{"formula": "trigonal Sc4SnTe7", "sg": "P-3m1, trigonal", "xc": "r2SCAN+rVV10", "mean atomic volume [Å³/atom]": 30.4}
{"formula": "orthorhombic AlCsSe2", "sg": "Ama2, orthorhombic", "xc": "DFT-PBEsol", "mean atomic volume [Å³/atom]": 37.2}
{"formula": "Mg2Pb2SnS5", "sg": "R3m", "case": "at 1 GPa", "xc": "DFT-HSE06", "mean atomic volume [Å³/atom]": 22.2}
{"formula": "trigonal Sc3C2", "sg": "P-3m1, trigonal", "case": "at 5 GPa", "xc": "DFT (LDA)", "mean atomic volume [Å³/atom]": 14.5}
{"formula": "hexagonal InAg5", "sg": "P-62m, hexagonal", "xc": "DFT-r2SCAN", "mean atomic volume [Å³/atom]": 17.9}
{"formula": "tetragonal Hg3SeTe2", "sg": "I-4m2, tetragonal", "case": "ε_[100] = -1.5%, uniaxial", "xc": "HISS+SOC", "mean atomic volume [Å³/atom]": 32.1}
{"formula": "breithauptite (NiSb)", "experiment": "volume = 17.22 Å³/atom (diffraction)", "xc": "MS2", "mean atomic volume [Å³/atom]": 16.6}
{"formula": "RuNi2Ag", "sg": "R-3m", "xc": "PET-OMat-S (machine-learned potential)", "mean atomic volume [Å³/atom]": 13.3}